First-principles data

| compound | symmetry | case | functional | remark | result | experimental value |
|---|---|---|---|---|---|---|
| Cu2ZnSiO4 | C2/m | - | BEEF-vdW | - | calculated smallest direct gap 1.486 eV | - |
| CNH6F | R3m | +0.5% biaxial strain in the (0001) plane | r2SCAN+D3(BJ) | without LO-TO splitting | highest zone-center phonon 3137 cm-1 | - |
| orthorhombic BaYAgS₂Se | No. 63 | - | r2SCAN | - | mean electronic relative permittivity 5.943; long-wavelength refractive index (mean over directions) 2.438 | - |
| tetragonal MgTe₂ (magnesium ditelluride) | No. 140 | - | HSE06 | - | calculated band gap 0.00 eV | - |
| CsK2BiF6 | R3 | - | CAM-B3LYP | - | calculated smallest direct gap 9.215 eV | - |
| monoclinic Na₂H₂S | No. 15 | - | PBEsol | - | elastic Debye temperature 379.3 K | - |
| monoclinic MgAuAl₄ | No. 12 | - | WC | - | volume 17.0 Å³/atom | - |
| TaPt5 | C2/m | - | HSE06 | - | density of states within about 0.2 eV of the Fermi level 0.430 states/eV per atom | - |
| monoclinic Lu₂SiO₅ (lutetium oxyorthosilicate) | No. 15 | - | WC | doubtful: it includes the strain energy of another functional's geometry | formation energy -3.30 eV/atom | - |
| tetragonal LiGaS₂ (lithium thiogallate) | No. 115 | - | TM | - | volume 19.4 Å³/atom | LiGaS2 (Pna21): volume 19.90 Å³/atom (diffraction) |
| orthorhombic Ca₄NAsTe | No. 63 | - | HSE06 | - | calculated band gap 1.52 eV | - |
| trigonal Sc₂Hf₃N₄ | No. 164 | - | r2SCAN | doubtful: the k-mesh, or the interpolation on it, may be too coarse | density of states within about 0.2 eV of the Fermi level 0.278 states/eV per atom | - |
| orthorhombic CaSeO₄ (calcium selenate) | No. 31 | - | HSE06 | - | electron effective mass 0.56 m_e | - |
| rhombohedral RbBrF₂ | No. 166 | biaxially strained by -0.75% in the (0001) plane | vdW-DF3-opt1 | without LO-TO splitting | highest zone-center phonon 452 cm-1 | - |
| cubic Ba₂AlNbO₆ (barium aluminum niobate) | No. 225 | P = 6 GPa | HSE06 | - | calculated band gap 4.53 eV | - |
| YPd2Al3 | P6/mmm | +3% biaxial strain in the (10-10) plane | HISS | - | density of states within about 0.2 eV of the Fermi level 0.343 states/eV per atom; energy relative to the unstrained cell 23.14 meV/atom; mean in-plane stress, positive in tension 6.647 GPa | - |